Simulation summary

According to DFT (PBEsol), WIrO4 (space group Cmmm, orthorhombic) has a lattice constant a of 6.540 Å, a lattice constant b of 6.687 Å and a lattice constant c of 3.016 Å. According to DFT (r2SCAN), Ta5B6 (space group Cmmm) has a lattice constant a of 3.144 Å, a lattice constant b of 22.65 Å and a lattice constant c of 3.287 Å. When Ta5B6 (Cmmm) is measured, a = 3.139, b = 22.602, c = 3.289 Å (diffraction, on the paper's own axes). At the DFT-LDA level, a neutral Li vacancy in Li2HgI4 (space group P-42m) (28-atom cell) shows a net spin moment of the cell of 0.999 μB and a largest spin moment on one atom of 0.197 μB. According to DFT (PBEsol), the (001) surface plane of ZrTi4N5 (space group Immm, orthorhombic) (t_film = 22.7 Å) has a mean distance to the nearest neighbour of 2.078 Å, a distance between the film's outermost nuclei of 21.16 Å and a shortest distance between two atoms of 1.967 Å. According to DFT (PBE), the (010) surface plane of Ta3CN2 (space group Amm2, orthorhombic) (t_film = 4.6 Å) has a density of states within about 0.2 eV of the Fermi level of 1.019 states/eV per atom. At the PBE+D3 level, SnGeSi4O12 (space group C2, monoclinic) (remark: doubtful: it includes the strain energy of another functional's geometry) shows an energy of mixing from GeSi2O6 and SnSi2O6 in the C2 structure of 3.299 meV/atom. According to PBEsol0, Sc2GaIn3N6 (space group C2/m, monoclinic) has a computed band gap of 3.4 eV. At the DFT-LDA level, a thin (110)-oriented layer of TiSnS4 (about 8 Å thick, orientation given in the ordered crystal's axes, with tellurium in place of the outermost sulfur) shows an electron affinity of 5.7 eV.